First-principles data

compound & symmetry & case & theory & remark & result & lab value \\
\hline
HfWO5 & Pmma & at 10 GPa & DFT-r2SCAN & - & volume 12 Å³ per atom & - \\
trigonal Cu1 Mg1 O6 Zn4 & P3m1, no. 156 & - & DFT-r2SCAN & - & largest spin moment on one atom 0.624 μB & - \\
VS2 & - & sheet, +3% uniaxial strain in its plane, at right angles to a shortest lattice vector & SevenNet-0 (machine-learned potential) & - & energy relative to the unstrained cell 4.423 meV/atom; uniaxial stress, positive in tension 1.572 N/m & - \\
trigonal Mo3 S5 Se3 Ta1 & P3m1, no. 156 & +2% (0001) biaxial strain & r²SCAN+D3(BJ) & - & strain normal to the (0001) plane -0.738 % & - \\
tetragonal Fe5 Pd4 Pt1 & P4/mmm, no. 123 & - & PET-OMat-S (machine-learned potential) & - & volume 14 Å³ per atom & - \\
Ca2ScNbO6 & Pmm2 & - & DFT-PBEsol & doubtful & hole mass (harmonic mean over directions) 1.579 m_e & - \\
orthorhombic O6 Pb1 Ru2 Sr1 & Imm2, no. 44 & - & SevenNet-l3i5 (machine-learned potential) & - & shear modulus (Hill average) 44.68 GPa; Young's modulus (Hill average) 123.1 GPa & - \\
Al4As3Sb & Cm & - & BLYP & - & mean electron effective mass 0.12 electron masses & - \\
cubic Fe1 O6 Sr2 Ti1 & Fm-3m, no. 225 & - & SevenNet-l3i5 (machine-learned potential) & - & volume 12 Å³ per atom & - \\
tetragonal Cl1 F1 Pb1 & P4/nmm, no. 129 & lattice fixed to that of BaFCl & MACE-MPA-0 (machine-learned potential) & without LO-TO splitting & highest zone-center phonon frequency 274 cm⁻¹ & - \\
tetragonal gallium orthotantalate & I4₁/amd, no. 141 & - & PET-OMAD-S (machine-learned potential) & without LO-TO splitting & highest zone-center phonon frequency 919 cm⁻¹ & - \\
monoclinic S1 Se1 W1 & Cm, no. 8 & +1.5% [010] uniaxial strain & HSE06@PBE & - & calculated smallest direct gap 1.940 eV & S1 Se1 W1 (alloy, P63/mmc): optical gap 1.77 eV (1 layer, micro-photoluminescence peak) \\
hexagonal lanthanum sesquioxide & - & +3% [11-20] uniaxial strain & DFT-PBEsol & - & lowest optical phonon at the zone centre (negative if imaginary) 103.6 cm⁻¹ & - \\
Li8GeO6 & P63cm & - & DFT-r2SCAN & - & volume 9 Å³ per atom & volume 9.37 Å³/atom (diffraction) \\
GeSe & - & sheet & PW91 & - & electron affinity 3.5 eV & - \\
cubic Cu1 Pt7 & Fm-3m, no. 225 & - & PET-OMat-S (machine-learned potential) & - & longitudinal speed of sound in a polycrystal 3.850 km/s; transverse speed of sound in a polycrystal 1.677 km/s; elastic Debye temperature 227.7 K & - \\
Zr2AlN & P63/mmc & - & DFT-PBEsol & - & density of states at the Fermi level 0.384 states/eV per atom; shear modulus (Hill average) 100.8 GPa; Young's modulus (Hill average) 247.7 GPa; elastic constant C11 281.1 GPa; elastic constant C12 83.17 GPa; elastic constant C13 95.89 GPa & - \\
Ru2PtNi & P3m1 & - & SCAN & doubtful: the k-mesh, or the interpolation on it, may be too coarse & density of states within about 0.2 eV of the Fermi level 1.146 states/eV per atom & - \\
spinel zinc aluminum selenide & - & - & PET-OMAD-S (machine-learned potential) & - & lowest optical phonon at the zone centre (negative if imaginary) 79.91 cm⁻¹ & - \\
Sc3Si2N3O4 & I-4m2 & at 2.5 GPa & DFT-r2SCAN & - & change in volume -0.965 % & - \\
monoclinic Ge1 O7 Sc2 Si1 & Cm, no. 8 & - & DFT-PBEsol & doubtful & hole mass (harmonic mean over directions) 2.758 m_e & - \\
alpha-BeCl2 & Ibam & +2% biaxial strain in the (100) plane, other dimensions held & r²SCAN+D3(BJ) & - & lowest optical phonon at the zone centre (negative if imaginary) 71.57 cm⁻¹ & - \\
perovskite BaZrS3 & Pnma & +2% biaxial strain in the (100) plane & PET-OMAD-S (machine-learned potential) & - & energy relative to the unstrained cell 4.668 meV/atom; mean in-plane stress, positive in tension 1.537 GPa & - \\
orthorhombic Pb3 Si5 & Pmm2, no. 25 & -2% (001) biaxial strain & DFT-PBEsol & - & volume 26 Å³ per atom & - \\